Calculated properties

Compound, Space group, System, Theory, Remark, Calculated band gap [eV], observed
ordered Hg0.5Zn0.5Se, R3m, +2.4% biaxial strain parallel to (11-20), PBE, -, 0.00, -
AlGa2P3, Imm2, fixed Ga2AlAs3 cell, HSE06@PBE, -, 1.76, -
Ni2PdPtGe4, Pm, uniaxial strain ε = -1% along [001], PBE, -, 0.00, -
SnZrSr2O6, I4/m, -, HSE06@PBE, -, 6.04, -
cubic zirconia, Fm-3m, pressure: 5 GPa, mBJ, -, 4.49, "ZrO2 (cubic fluorite, Fm-3m) at ambient pressure: band gap = 5.8 eV (indirect)"
CdHgTe2, Pmn21, -, PBEsol, -, 0.00, -
AlMg, R-3m, -, PBE, -, 0.00, "AlMg (phase not stated): band gap = 0 eV (metallic, no gap)"
GeSn2N4, P21/m, -, PBE, -, 0.37, -
MgZnO2, P4/mmm, -1.6% uniaxial strain along [110], GW (G0W0 from PBE), -, 2.92, "MgZnO2 (alloy, P63mc): band gap = 4.5 eV (film)"
IrPd2NiGe2, P-4m2, +1.6% uniaxial strain along [001], LDA, -, 0.00, -
Ni4CaO8, R-3m, "-3.6% (0001) biaxial strain, out-of-plane dimension fixed", PBE, -, 0.00, -
monoclinic TaBiBa2O6, -, -, LDA, -, 2.44, "TaBiBa2O6 (R-3): band gap = 3.2 eV (film, 40 nm, optical absorption)"
Ca5CdO6, Cm, +0.75% uniaxial strain along [100], PBE0+D4, -, 4.52, -
Li2SrSiO4, P3121, -, HSE06@PBE, -, 6.48, -
AlAg, P-6m2, uniaxial strain ε = +2.4% along [0001], LDA, -, 0.00, -
Ge2SbGaSe5, P3m1, -, vdW-DF-C09, doubtful: the gap is so narrow that the bands may be crossed or inverted, 0.02, -
aluminum chloride, C2/m, +1.2% biaxial strain parallel to (001), PBE+D3(BJ), -, 5.13, -
HgLi2GeO4, C2221, -, HSE06@PBE, -, 3.00, -
GaSbSeTe2, -, "isolated sheet, fixed InSbSeTe2 cell", HSE03, -, 0.64, -
SnMgLi2Ge2, R3m, +0.8% biaxial strain parallel to (0001), PBE, -, 0.00, -
Sr2HfSnO6, C2/m, at 12 GPa, mBJ, -, 6.21, -
potassium tritelluride, Pnma, +0.75% biaxial strain parallel to (001), PBE, "doubtful: the k-points may have missed a band edge, or a crossing of bands", 0.59, -
h-boron nitride, -, -, GW (G0W0 from PBE), -, 4.93, "band gap = 6.0 eV (hexagonal, direct)"
tungsten disulfide, P63/mmc, -1.2% biaxial strain parallel to (0001), optB86b-vdW, -, 1.04, "unstrained WS2 (P63/mmc): band gap = 1.4 eV (indirect, bulk)"